Computed values

At the hybrid DFT (HSE06) level, orthorhombic MgGeO3 (Pnma, #62) (at the lattice parameters of MgSiO3) shows a computed band gap of 6.61 eV. In the lab, unstrained MgGeO3 (Pbca) shows an optical gap of 5.68 eV (polycrystal, 295 K, diffuse reflectance).
According to DFT (r2SCAN), rhombohedral Cu2NiSn (R3m, #160) (under 2.5 GPa) has an average DOS within approximately ±0.2 eV of the Fermi level of 0.388 states/eV per atom.